First-principles data

When a (10-10)-oriented surface of 2H-AlP (16.8 Å thin film) is calculated with DFT-PBEsol, the conduction band minimum below the vacuum level is 3.88 eV. We ran TPSS on a (110)-oriented surface of RbAu (Pm-3m) (14.8 Å thin film) and found that its conduction band minimum below the vacuum level is 2.69 eV. When the (100) surface of PbSbS2Br (C2/m) (6.8 Å film) is calculated with DFT-PBE, the conduction band minimum below the vacuum level is 4.76 eV. When a (100)-oriented surface of GeSiO4 (Pmn2_1) (4.2 Å thin film) is calculated with PBE+D3(BJ), the conduction band minimum below the vacuum level is 6.90 eV. When a sheet of BiSbSeTe2 (R3m) (1 layer) is calculated with PBE+D3 (remark: doubtful), the conduction band minimum below the vacuum level is 4.40 eV. When a (11-20)-oriented surface of LuGaO3 (R3c) (5.4 Å thin film) is calculated with DFT-r2SCAN, the conduction band minimum below the vacuum level is 3.35 eV. When a 2D sheet of As2S3 (P2_1/c) (1L nanosheet) is calculated with r²SCAN+rVV10, the conduction band minimum below the vacuum level is 3.76 eV. We ran vdW-DF-C09 on a (11-20)-oriented surface of MgGeN2 (P3m1) (9.6 Å thin film) and found that its conduction band minimum below the vacuum level is 3.87 eV. In experiments on BN (cubic, F-43m), the electron affinity is -0.3 eV. When a (110)-oriented surface of c-BN (5.1 Å thin film) is calculated with HSE03, the conduction band minimum below the vacuum level is 3.53 eV. When a 2D sheet of In6Ga2Se6TeS is calculated with DFT-r2SCAN (remark: doubtful), the conduction band minimum below the vacuum level is 4.15 eV. Measurements on GaSe (phase not stated) find an electron affinity of 3.35 eV. We ran r²SCAN+D3(BJ) on a 2D sheet of γ-GaSe (number of layers: 2) and found that its conduction band minimum below the vacuum level is 3.66 eV. When a 2D sheet of In3Se2S (Cm) (number of layers: 2) is calculated with PBEsol+D3, the conduction band minimum below the vacuum level is 4.49 eV. When SiO2 (amorphous) is measured, the electron affinity is 0.9 eV (298 K). We ran DFT-PBEsol on the (100) surface of stishovite (SiO2) (P42/mnm) (14.7 Å film) and found that its conduction band minimum below the vacuum level is 3.84 eV. We ran r²SCAN+D4 on a 2D sheet of TeSeO6 (C2) (1L nanosheet) and found that its conduction band minimum below the vacuum level is 6.38 eV. We ran HSE06@PBE on a (100)-oriented surface of MgZnO2 (Pmn2_1) (8.2 Å thin film) and found that its conduction band minimum below the vacuum level is 3.29 eV. We ran revPBE+D3(BJ) on a neutral vacant selenium site (Va_Se) in a sheet of Al2SeS (supercell of 36 atoms) (remark: doubtful) and found that its conduction band minimum below the vacuum level is 4.07 eV. When a sheet of 2H-WTe2 (P63/mmc) (2 layers) is calculated with rev-vdW-DF2, the conduction band minimum below the vacuum level is 3.85 eV. We ran PBE+rVV10L on a sheet of GeSb2Se2Te2 (R3m) (1 layer) (remark: doubtful) and found that its conduction band minimum below the vacuum level is 5.40 eV. We ran rVV10 on a 2D sheet of Bi2Sb2SeTe5 (Pm) (number of layers: 2) (remark: doubtful) and found that its conduction band minimum below the vacuum level is 4.68 eV. In the lab, GeSe (Pnma) shows an electron affinity of 4.27 eV (ionisation energy less the band gap). We ran DFT-PBE on a sheet of alpha-GeSe (Pnma) (1 layer) and found that its conduction band minimum below the vacuum level is 3.33 eV. When a 2D sheet of WMoSe4 (C2/m) (number of layers: 2) is calculated with r²SCAN+rVV10, the conduction band minimum below the vacuum level is 3.93 eV. When a (010)-oriented surface of Ga3PSb2 (Imm2) (12.7 Å thin film) is calculated with DFT-PBE, the conduction band minimum below the vacuum level is 4.27 eV. When a film, in (110) orientation, of CdSe (approximately 13 Å thick, with Te on the outermost Se sites) is calculated with HSE06@PBE, the conduction band minimum below the vacuum level is 4.20 eV. We ran DFT-PBEsol on a (001)-oriented surface of orthorhombic LaLuO3 (8.7 Å thin film) and found that its conduction band minimum below the vacuum level is 1.93 eV. We ran PBE+D3(BJ) on a 2D sheet of SnGeS2Se2 (Pm) (number of layers: 3) (remark: doubtful) and found that its conduction band minimum below the vacuum level is 5.39 eV. When the (010) surface of BaZnF4 (Cmc21) (14.6 Å film) is calculated with r²SCAN+D3(BJ)-ATM, the conduction band minimum below the vacuum level is 2.14 eV. When the (100) surface of Pb3Se2Te (Immm) (4.5 Å film) is calculated with PW91, the conduction band minimum below the vacuum level is 3.32 eV. Measurements on ZrO2 (phase not stated) find an electron affinity of 2.5 eV. When a (001)-oriented surface of anatase-type ZrO2 (I4_1/amd) (13.5 Å thin film) is calculated with DFT-PBE, the conduction band minimum below the vacuum level is 2.81 eV. When a (100)-oriented surface of Ga3PAs2 (Imm2) (6.0 Å thin film) is calculated with PBE+D3, the conduction band minimum below the vacuum level is 4.75 eV. When the (11-20) surface of SnGe2SeTe2 (P3m1) (6.3 Å film) is calculated with PW91, the conduction band minimum below the vacuum level is 4.29 eV. We ran DFT-r2SCAN on the (11-20) surface of CsCd4As3 (R-3m) (4.5 Å film) and found that its conduction band minimum below the vacuum level is 2.43 eV. We ran DFT-PBE on the (010) surface of TaNbO5 (P21/m) (5.8 Å film) and found that its conduction band minimum below the vacuum level is 3.85 eV.